monoclinic PdNiGeSi [P2₁/m], neutral Va(Ni), 32 atoms per supercell; GGA-PBEsol; average displacement of first-nearest-neighbor atoms away from the defect site -0.103 Å; max. displacement of host atoms 0.233 Å
orthorhombic Ga₃AsN₂ [Cmc2₁], (010) slab, film 8.9 angstroms in thickness; WC; electron affinity 4.03 eV
FePtNi [P3m1], (11-20) surface, 6.6 Å film; r²SCAN; theoretical band-gap energy 0.00 eV
monoclinic SnGe₂O₆ [C2/c]; r²SCAN; ΔHf -1.79 eV/atom
orthorhombic ordered In₀.₂₅Ga₀.₂₅Al₀.₅Sb [Pmm2], neutral Va(Sb) (next to 2 Al and 2 In), pure-element reservoirs, 32-atom supercell; MACE-MPA-0+D3(BJ) (machine-learned potential); formation energy E_f 1.96 eV
Hf3TiAl2C2 [P3m1], W substituting for Ti, 1 in 4; r²SCAN; electronic DOS in a window of about ±0.4 eV centered on the Fermi energy 0.317 states/eV per atom
trigonal ordered GaP₀.₅As₀.₅ [P3m1]; GGA-PBEsol; theoretical band-gap energy 0.82 eV [expt.: GaP0.5As0.5 (alloy, F-43m): band gap 2.05 eV]
cubic Au [Im3̄m]; EAM (force field); average volume per atom 17.3 Å³ per atom [expt.: Au (Fm-3m): volume 16.88 Å³/atom (293 K, diffraction)]
rhombohedral CSi₇ [R3m]; PET-OMat-S (machine-learned potential); ΔHf 0.21 eV/atom
tetragonal AlCu [P4/mmm], (110) slab, film 6.0 angstroms in thickness; GGA-PBEsol; γ_surf 1.25 J/m^2
cubic PbGe [F4̄3m]; AM05 (remark: doubtful: it includes the strain energy of another functional's geometry); ΔHf 0.28 eV/atom
hexagonal Ba₃ZrRu₂O₉ [P6₃/mmc]; SCAN; electronic DOS in a window of about ±0.4 eV centered on the Fermi energy 0.424 states/eV per atom